Simulation summary

Sr3IrO6 in Fm-3m, no. 225, cell parameters taken from Ba3IrO6
functional: HSE06 hybrid DFT
computed band gap E_g: 1.52 eV

Fe3Ir5CoNi in Pm, no. 6
functional: PET-OMat-S (machine-learned potential)
compression modulus: 189 GPa

Ti2W5 in Fmmm, no. 69
functional: DFT (PBEsol)
V/N: 15.7 Å^3/atom

VRhAu in I4mm
functional: MACE-MPA-0 (machine-learned potential)
frequency of the lowest Γ-point optical mode (negative values denote imaginary frequencies): 83.82 cm-1

In3Ga4AlN8 in Pm
functional: GW (G0W0@r2SCAN)
computed direct band gap: 1.736 eV
median photon energy hν for optical transitions: 7.763 eV

C3H9ClSi in P21/m, no. 11, pressurized to 0.5 GPa
functional: r2SCAN+D3(BJ)
computed direct band gap: 6.605 eV

KYbBr3 in Pm-3m, no. 221
functional: MACE-MPA-0 (machine-learned potential)
remark: without LO-TO splitting
highest Γ-point phonon frequency: 151 cm-1

InVF6 in Fm-3m, no. 225, cell parameters taken from LuVF6
functional: DFT (PBEsol)
net magnetization: 0.25 μ_B/atom

AgAlSiTe4 in I-4
functional: PET-OMAD-S (machine-learned potential)
compression modulus: 32 GPa

CuCd2ScTe4 in Aem2, no. 39
functional: B3PW91
remark: doubtful: it includes the strain energy of another functional's geometry
relative energy vs. I-42m ordering: 7.256 meV per atom

C12H8AuN5O3 in C2, no. 5
functional: mTASK
computed band gap E_g: 2.19 eV

C14H24Sn2 in C2/m, no. 12, cell parameters taken from C14H24Ge2
functional: rVV10
directionally averaged hole effective mass (harmonic mean): 2.233 m0

Al6GaP4As3 in R3m, no. 160
functional: r2SCAN meta-GGA
V/N: 21.5 Å^3/atom

C22H25Br2NO2S2Si in P-1, no. 2
functional: DFT (PBEsol)
computed band gap E_g: 1.61 eV

orthorhombic BaSiO3, biaxial ε_∥ = -3.6%, (100) plane
functional: r2SCAN meta-GGA
remark: doubtful
elastic strain energy: 16.30 meV per atom

NbWTa2Te8 in Pmm2, no. 25
functional: PET-OMat-S (machine-learned potential)
remark: doubtful: it includes the strain energy of another functional's geometry
ΔE_f: -0.30 eV atom⁻¹

YNiPb in P63/mmc, no. 194
functional: HSE12s+SOC
N(E) within ~0.2 eV of E_F: 0.521 states/eV per atom

Mo5Cu in C2/m, no. 12
functional: DFT (PBEsol)
remark: without LO-TO splitting
highest Γ-point phonon frequency: 250 cm-1

BiSb3S2Se2Te2 in Pm, no. 6, -2.4% uniaxial strain parallel to [100]
functional: HSE06+D3
computed band gap E_g: 0.68 eV

C4H10N2O4 in Pccn, no. 56, biaxial ε_∥ = +1%, (010) plane
functional: r2SCAN+D3(BJ)
V/N: 8.4 Å^3/atom
observed: unstrained C4H10N2O4 (Pccn): volume = 8.60 Å³/atom (293 K, diffraction)

CoV2S6 in C2/m, no. 12
functional: r2SCAN+D3(BJ)
computed band gap E_g: 0.00 eV

Mg3Cd5S8 in R3m
functional: r2SCAN meta-GGA
electron band mass: 0.21 m0

TiNb2Mo9 in Immm, no. 71
functional: SevenNet-l3i5 (machine-learned potential)
compression modulus: 221 GPa

AlInPSb in Pm, no. 6
functional: MACE-MPA-0 (machine-learned potential)
frequency of the lowest Γ-point optical mode (negative values denote imaginary frequencies): 40.13 cm-1